Simulation summary

HSE06+D3(BJ) predicts that a 2D form of GaInS₂ (P6₃mc) (1 layer) has a computed Eg of 2.94 eV.
r²SCAN predicts that Bi₃Ga₂In (P3m1) (remark: doubtful: it includes the strain energy of another functional's geometry) has an enthalpy of formation of -0.01 eV atom⁻¹.
GFN1-xTB (tight binding) gives the Ga_Si defect (next to 4 Ge) in Ge₂Si₃ (C2/m) (1 in 18) (remark: doubtful: the k-points may have missed a band edge, or a crossing of bands) a computed maximum gap around the Fermi energy of 0.210 eV.
PBE+D3(BJ) gives SiV₂MoO₁₀ (P4̄) an enthalpy of formation of -2.22 eV atom⁻¹.
GGA-PBEsol gives PbSnCaSrO₆ (I4̄) (remark: doubtful: the cell and its end members may not have kept one structure) a ΔH_mix relative to SrCaSn₂O₆ (I4̄2m) and SrCaPb₂O₆ (I4̄2m) of 4.962 meV per atom.
GGA-PBE gives VTaO₄ (010) (Cmmm) (13.5 Å film) a magnetization M of 0.33 Bohr magnetons per atom.
r²SCAN gives the neutral V_C defect (site 1 of 3) in Si₆C₅Ge (Pmm2) (48-atom cell, from the pure elements) a defect formation energy of 3.78 eV.
GGA-PBE predicts that the Nb_Ti defect (site 7 of 7) in Ti₇HfSi₈ (Pm) (1 in 14) has a D(E) averaged from about 0.4 eV below to about 0.4 eV above EF of 0.411 states/eV per atom.
PBEsol+D3(BJ) gives a sheet of Sn2GeSSe5 (Cm) (1 layer) (remark: doubtful) an ionization potential of 5.88 eV.
In experiments on undoped PbS0.5Se0.5 (alloy, Fm-3m), the band gap is 0.33 eV (300 K). HSE06 gives the neutral V_Pb defect in Pb₂SSe (R3̄m) (28-atom cell) a computed maximum gap around the Fermi energy of 1.008 eV and a computed electronic gap between occupied and empty levels of 0.000 eV.
In the lab, Si0.5Ge0.5 (alloy, amorphous) shows an optical gap of 1.45 eV (film, hydrogenated a-Si,Ge:H, about 50 at.% Ge, glow discharge, Tauc plot). HSE06@PBE gives zinc blende SiGe (110) (F4̄3m) (5.9 Å film, hydrogen-capped) a computed Eg of 2.17 eV.
AM05 predicts that L10 PdFe (110) (P4/mmm) (3.8 Å film) has a magnetization M of 1.74 Bohr magnetons per atom.
AM05 gives the Si_C defect in NbTaC₂ (R3̄m) (1 in 14) a D(E) averaged from about 0.4 eV below to about 0.4 eV above EF of 0.338 states/eV per atom.
As measured, BaTiO3 (Pm-3m) has a volume of 13.14 Å³/atom (298 K, diffraction). GGA-PBE predicts that cubic BaTiO3 (Pm-3m) has a cell volume per atom of 13.2 Å³ per atom.
LDA predicts that the (0001) surface of Cs (P63/mmc) (17.6 Å film) has a D(E) averaged from about 0.2 eV below to about 0.2 eV above EF of 1.084 states/eV per atom.
GGA-PBEsol predicts that GaAlInScO₆ (R3) has a conduction-band effective mass of 0.33 m_0.
HSE06+D3(BJ) predicts that the Ga_Zn defect (site 3 of 3) in Zn₃CdO₄ (P3m1) (under +0.75% of biaxial strain in the (0001) plane, 16.7% Ga) has a computed electronic gap between occupied and empty levels of 0.000 eV.
vdW-DF gives Al₃Ga₂In₃P₇N (Cm) an enthalpy of formation of -0.42 eV atom⁻¹.
rVV10 predicts that HfCaSi₂ (010) (Amm2) (4.0 Å film) has a work function of 3.86 eV.
PBE0@PBE predicts that Zr₂HfSiO₈ (I4̄) has a computed maximum gap around the Fermi energy of 6.881 eV and a computed electronic gap between occupied and empty levels of 6.881 eV.
GGA-PBEsol gives CoMnAs (100) (Pmm2) (8.8 Å film) an avg. NN distance rNN of 2.341 Å, a distance between the top and bottom atomic planes of the slab of 7.415 Å and a shortest interatomic contact of 2.252 Å.
Experimentally, bulk In (I4/mmm) has a band gap of 0 eV (a metal, no gap). GGA-PBE predicts that In (001) (I4/mmm) (6.5 Å film) has a computed Eg of 0.00 eV.
Experiment gives Ba0.5Sr0.5TiO3 (alloy, Pm-3m) an optical gap of 3.05 eV (film, spin-coated at 5500 rpm on Si(100), annealed 850 C, reflectance Tauc plot). GGA-PBEsol gives In substituting for Ti (site 1 of 2) in BaSrTi2O6 (P4mm) (1 in 8) a computed maximum gap around the Fermi energy of 2.259 eV and a computed electronic gap between occupied and empty levels of 0.000 eV.
GGA-PBE gives AuLaO₂ (112̄0) (R3̄m) (3.9 Å film) an ionization potential of 4.95 eV.